chalcopyrite BCuS2 was studied in r2SCAN meta-GGA, where its average volume per atom equals 14.1 Å3/atom. Within r2SCAN+rVV10, Bi32Cu24EuLa22Th in I-4 is found to have an average volume per atom of 25.1 Å3/atom. BInS4Sr in I222 was studied in HSEsol, where its average volume per atom equals 22.2 Å3/atom. Within r2SCAN+rVV10, INd2Zn2 in P6_3/mmc is found to have an average volume per atom of 26.6 Å3/atom. Within r2SCAN meta-GGA, Li2N3SiY in P-1 is found to have an average volume per atom of 11.5 Å3/atom. Within DFT-LDA, CoGe2Ni4Zn4 in Immm is found to have an average volume per atom of 11.9 Å3/atom. MgB4 in Pnma was studied in r2SCAN+rVV10, where its average volume per atom equals 8.9 Å3/atom. In the lab, it shows a volume of 9.04 Å³/atom (diffraction). Within HSE06 hybrid DFT, chalcopyrite MgSiAs2 in I-42d is found to have an average volume per atom of 23.4 Å3/atom. Within DFT (PBEsol), RbAg2Se2 in P4/mmm is found to have an average volume per atom of 24.8 Å3/atom. Within r2SCAN meta-GGA, TaWB2 in Pmc21 is found to have an average volume per atom of 10.8 Å3/atom. BaBi2O12Te2 in P-3 was studied in r2SCAN+rVV10, where its average volume per atom equals 15.4 Å3/atom. Hf4Ta12InSe7 in P4mm was studied in r2SCAN+rVV10, where its average volume per atom equals 19.3 Å3/atom. Cs6GaInNb8O48W8 in P1 was studied in r2SCAN+U, where its average volume per atom equals 15.8 Å3/atom. Li5Ta6Se12 in P-31m was studied in r2SCAN meta-GGA, where its average volume per atom equals 18.8 Å3/atom. Within r2SCAN meta-GGA, Cs2O12ReTa3 in P4_332 is found to have an average volume per atom of 15.7 Å3/atom. Within r2SCAN meta-GGA, O12V3W2 in Pbcn is found to have an average volume per atom of 15.9 Å3/atom.